DFT results

At the DFT (r2SCAN) level, orthorhombic Sc2ZrAu4Zn2 (Amm2) shows a volume of 18.4 Å³ per atom.
According to r²SCAN+U, triclinic MgMn3TiO8 (P1) has a volume of 11.3 Å³ per atom.
At the DFT (r2SCAN) level, rhombohedral Ta2VCr3 (R-3m) shows a volume of 13.9 Å³ per atom.
At the DFT (r2SCAN) level, hexagonal LaPd4Al6 (P-6m2) shows a volume of 17.1 Å³ per atom.
According to DFT (r2SCAN), Pu2N2Te (I4/mmm) has a volume of 19.4 Å³ per atom.
According to DFT (r2SCAN), orthorhombic Au4Sb (Imma) has a volume of 19.4 Å³ per atom.
According to DFT (r2SCAN), Ba2Ni7P4 (Pmn21) has a volume of 15.6 Å³ per atom.
At the DFT (r2SCAN) level, tetragonal MgPdAu2 (P4/mmm) shows a volume of 16.4 Å³ per atom.
At the DFT (r2SCAN) level, monoclinic Mg2Co12B7 (Pm) shows a volume of 9.4 Å³ per atom.
At the r²SCAN+U level, rhombohedral Ni5Sb(PO4)6 (R3) shows a volume of 11.9 Å³ per atom.
According to DFT (r2SCAN), Ti8Ni3Pd (P4/mmm) has a volume of 14.8 Å³ per atom.
According to r²SCAN+U, trigonal DyFeTeO6 (P-31c) has a volume of 12.4 Å³ per atom.
At the DFT (r2SCAN) level, rhombohedral LaNdN2 (R-3m) shows a volume of 17.9 Å³ per atom.
According to r²SCAN+U, NaCe2Br6 (P-31m) has a volume of 36.2 Å³ per atom.
At the DFT (r2SCAN) level, Ti4GaC2Bi (P-6m2) shows a volume of 14.8 Å³ per atom.
According to r²SCAN+rVV10, TlNpSe2F (P21/m) has a volume of 27.9 Å³ per atom.
At the DFT (r2SCAN) level, hexagonal Au2Al2Sn (P6_3/mmc) shows a volume of 19.9 Å³ per atom.
At the r²SCAN+rVV10 level, monoclinic C13H9BF2N2S (Cc) shows a volume of 10.2 Å³ per atom.
According to r²SCAN+rVV10, Li2TeO3 (P-1) has a volume of 13.1 Å³ per atom. In the lab, Li2TeO3 (C2/m) shows a volume of 27.53 Å³/atom (diffraction).
At the r²SCAN+rVV10 level, monoclinic Ag2NCl3 (C2/m) shows a volume of 22.6 Å³ per atom.
According to DFT (r2SCAN), CuIrAsO6 (P-31c) has a volume of 10.3 Å³ per atom.
According to DFT (r2SCAN), monoclinic LaCoZn (C2/m) has a volume of 20.7 Å³ per atom.
According to DFT (r2SCAN), orthorhombic Au14SbAs (Amm2) has a volume of 18.1 Å³ per atom.
At the DFT (r2SCAN) level, tetragonal La2ScAlO (P4/mmm) shows a volume of 22.9 Å³ per atom.
At the r²SCAN+rVV10 level, rhombohedral NaLa6FeI12 (R-3) shows a volume of 40.9 Å³ per atom.
At the DFT (r2SCAN) level, trigonal BiGaAsO6 (P-31c) shows a volume of 11.4 Å³ per atom.
At the r²SCAN+rVV10 level, monoclinic K2ErPuTe4 (P2/m) shows a volume of 35.4 Å³ per atom.
At the r²SCAN+rVV10 level, monoclinic KZnPS4 (P2_1/m) shows a volume of 24.1 Å³ per atom.
According to DFT (r2SCAN), tetragonal Cu6GeSi (P4/mmm) has a volume of 12.0 Å³ per atom.
According to r²SCAN+rVV10, La2U2Se7 (Imm2) has a volume of 26.0 Å³ per atom.
According to r²SCAN+rVV10, tetragonal (H5O2)2(SO4) (P-42_1c) has a volume of 8.8 Å³ per atom. Measurements on it find a volume of 9.36 Å³/atom (diffraction).
At the r²SCAN+U level, Ba4Mn3PuO12 (C2/m) shows a volume of 14.0 Å³ per atom.